{"formula": "amorphous InGaZnO4 of low density (5.53 g/cm³)", "case": "Zn atom (bonded to 4 O; 3.12 Å from the defect) at interstitial H (charge +1; as a hydroxyl; nearest metals Ga at 2.4 Å, Ga at 2.6 Å, Zn at 2.6 Å, Zn at 2.9 Å and Ga at 3.0 Å)", "xc": "HSE06 on r2SCAN geometries", "remark": "such values missed their lab check; a learned potential made the glass", "⁶⁷Zn quadrupole coupling constant (C_Q) [MHz]": 35.3}
{"formula": "unsupported (100) nanosheet comprising 8 cationic layers of antipolar Pbca-HfO2", "case": "indexing cell: 10.0 × 5.2 × 5.0 Å, adsorbates: none", "xc": "HSE06 on r2SCAN+rVV10 geometries", "remark": "not checked against measurements; the k-mesh can miss a band edge", "bulk-referenced electron affinity (average of the two surfaces) [eV]": 2.64}
{"formula": "a-Si2N2O", "case": "reaction Si-O + H2O → Si-OH + H-O of one molecule with one Si-O bond, attack at the Si of one SiO3N1 unit, 1.63 Å bond picked for low saddle-point energy, leaving O shared by 2 Si with a bridging angle of 122°", "xc": "r2SCAN+rVV10", "remark": "a learned potential made the glass", "zero-point vibrational energy correction for the pre-reactive complex with respect to the separated molecule and glass [eV]": 0.12}
{"formula": "amorphous Si3N4 substrate covered with NH2 at 4.3 per nm² and NH at 4.3 per nm²", "case": "etch step (*N)SiF3 + HF(g) → *NH + SiF4(g) (HF breaking the last Si-N back bond; once the site has reacted with 2 HF; the site also has a dative bond to *NH2), Si site, nearest neighbors before the step: F 1.61 Å, F 1.61 Å, F 1.63 Å, N 1.73 Å, N 2.15 Å, bond broken: 1.73 Å, cell area: 1.16 nm²", "xc": "r2SCAN+rVV10", "remark": "one patch of a glass that a learned potential made; one site of one small amorphous model; the saddle covers only part of the step; the surface is metastable, as it has a lower form", "Si-F distance at the transition state (a bond that the reaction forms) [Å]": 2.13, "N-H distance at the transition state (a bond that the reaction forms) [Å]": 1.43, "fluorine–hydrogen separation in the transition state for the bond that breaks [Å]": 1.08, "Si-N distance at the transition state (a bond that the reaction breaks, shorter of two) [Å]": 1.90, "Si-N distance at the transition state (a bond that the reaction breaks, longer of two) [Å]": 2.01, "TS imag. freq. (lower limit) [1/cm]": 526}
{"formula": "IrSi", "sg": "Pnma", "case": "(001) facet, outer planes as cut: Ir/Ir/Si/Si at depths of 0.0/0.6/1.4/2.3 Å, axes: 5.6 × 3.3 × 6.3 Å", "xc": "RPBE//rev-vdW-DF2", "remark": "not checked against measurements", "work function φ [eV]": 4.65, "experiment": "IrSi (Pnma): work function 5.08 eV (photoemission in UHV)"}
{"formula": "amorphous In-Zn oxide (In:Zn = 1:2)", "case": "In atom (neighbours O at 2.15, 2.18, 2.21, 2.25, 2.25 and 2.25 Å; nearest metal Zn at 2.98 Å; 3.53 Å from the defect) at an O vacancy (charge +1; the missing O was bonded to 2 In and 2 Zn; nearest metals In at 1.8 Å, Zn at 2.0 Å, In at 2.6 Å, Zn at 3.0 Å and Zn at 3.0 Å)", "xc": "LAK on r2SCAN geometries", "remark": "a learned potential made the glass; this form is never the stable one in HSE06", "s-projected atomic spin population (PAW sphere) [electrons]": -0.002, "p-orbital spin population in the atom's PAW sphere [electrons]": -0.002, "spin-up minus spin-down d occupation in the atom's PAW sphere [electrons]": -0.001}
{"formula": "MgO(100)-supported Ti_5 cluster (bare support)", "case": "most favorable adsorption geometry found, cluster unreacted with the surface", "xc": "rev-vdW-DF2", "remark": "the same calculation in r2SCAN+rVV10 missed its lab check", "per-atom dissociation energy of the supported cluster into isolated adatoms [eV]": 1.74, "ΔE for detaching one adatom to infinite separation on the surface [eV]": 2.45, "energy per metal atom referenced to the bulk phase of the metal [eV]": 1.87, "E_bind per atom, free-atom reference (positive = stable) [eV]": 3.51, "dissociation energy into adsorbed 3-atom and 2-atom clusters [eV]": 3.36}
{"formula": "Si(110), with one H on each top Si atom", "case": "GeH4 adsorbed, 1.25 nm² cell, gas at 10 Pa", "xc": "transition-state theory on rev-vdW-DF2//r2SCAN+rVV10", "remark": "not checked against measurements", "log10 θ_mol,eq (fractional, non-reactive) at 250 °C": -8.8}